GaCu3Zr4 [Pmm2] / r2SCAN / plasma frequency 3.00 eV / rms Fermi velocity 2.63 ×10⁵ m/s / resistivity times mean free path 15.5 ×10⁻¹⁶ Ω m² / lowest plasma frequency 2.03 eV / highest plasma frequency 3.54 eV / resistivity times mean free path along best axis 11.7 ×10⁻¹⁶ Ω m²
Pd6IrTa2 [C2/m] / r2SCAN / states at the Fermi level 0.52 per eV per atom
TiCsCl3 [C2/m] / HSE06 / sizes of the largest moments within atomic spheres (Ti) 1.60 μB
CuTiSiP [P4/nmm] / r2SCAN / unscreened plasma energy of free electrons 3.00 eV / least unscreened plasma energy over polarisations 2.17 eV / lowest plasmon 19.29 eV / sunlight absorbed by an opaque piece 47 % / daylight through a 10 nm film 23 % / width of hyperbolic range 0.00 eV
MoV2O8 [Cmm2] / r2SCAN+rVV10 / mean Bader charge (V) 2.32 e / mean Bader charge (Mo) 2.92 e / mean Bader charge (O) -0.95 e
Hf2PrLiN4 [Cmcm] / r2SCAN / hole mass (along c) 0.49 m_e / hole mass (along a) 2.2 m_e / hole mass (along b) 4.8 m_e
UPb2K3Se6 [C2/m] / r2SCAN+rVV10 / electron mass (at 5° from [101]) 12 m_e / electron mass (along b) 16 m_e / electron mass (at 3° from [10−1]) 16 m_e
CrN2 [P63/mmc] / r2SCAN / distance to the next valence band 0.00 eV
Au2Cu2Ge [C2/m] / r2SCAN / energy of formation 0.1 eV per atom
Ba8Sb [I4/mmm] / r2SCAN / calculated band gap with spin-orbit coupling 0.00 eV
Au3Pd2Mg2 [C2/m] / r2SCAN / field gradient Vzz (Mg) 0.37 ×10²¹ V/m² / field gradient's asymmetry (Mg) 0.10 / quadrupole coupling size (Mg) 1.79 MHz / highest NQR line (Mg) 0.535 MHz / field gradient Vzz (Pd) 3.93 ×10²¹ V/m² / field gradient's asymmetry (Pd) 0.29
ZnPt6Co [P4/mmm] / r2SCAN / volume 15 Å³ per atom
RhV3S8 [C2] / r2SCAN+rVV10 / calculated band gap 0.0 eV
Au2Pt5La4 [P2/m] / r2SCAN / calculated band gap 0.0 eV
Mg2CaN2 [P-3m1] / r2SCAN / bulk modulus 111 GPa
AuLa3Ge [P-1] / r2SCAN / magnetisation 0.004 T / spin polarisation at Fermi level 14 %
CaCsIBr2 [I4/mcm] / r2SCAN+rVV10 / distance to the next valence band 0.00 eV
N2H8VOF4 [Pna2_1] / r2SCAN+U+rVV10 / mean electron mass 14.00 electron masses
TiCu4Se4 [I-42m] / HSE06 / calculated least direct gap 2.46 eV / calculated band gap with spin-orbit coupling 2.06 eV [experiment: TiCu4Se4 (cubic, sulvanite-related 2x2x2 superstructure, F-43c): smallest direct gap 1.31 eV (powder, diffuse reflectance), band gap 1.15 eV (film, spectroscopic ellipsometry)]
FeIr5In4 [P4/mmm] / r2SCAN / energy of formation -0.1 eV per atom
BaNiP [Cmce] / r2SCAN / volume 22 Å³ per atom
PdNiZr2 [Amm2] / r2SCAN / absorption of a small sphere in water (400 to 700 nm) 14 μm²/μm³ / absorption of a small sphere in water (700 to 1350 nm) 5.1 μm²/μm³
U3Tl2NaSe8 [R3m] / r2SCAN+rVV10 / field gradient Vzz (Na) -0.14 ×10²¹ V/m² / field gradient's asymmetry (Na) 0.40 / quadrupole coupling size (Na) 0.345 MHz / highest NQR line (Na) 0.177 MHz
ZnRu3V2 [P4/mmm] / r2SCAN / field gradient Vzz (V) 2.11 ×10²¹ V/m² / field gradient's asymmetry (V) 0.00 / quadrupole coupling size (V) 2.65 MHz / highest NQR line (V) 0.568 MHz / field gradient Vzz (Zn) -0.79 ×10²¹ V/m² / field gradient's asymmetry (Zn) 0.00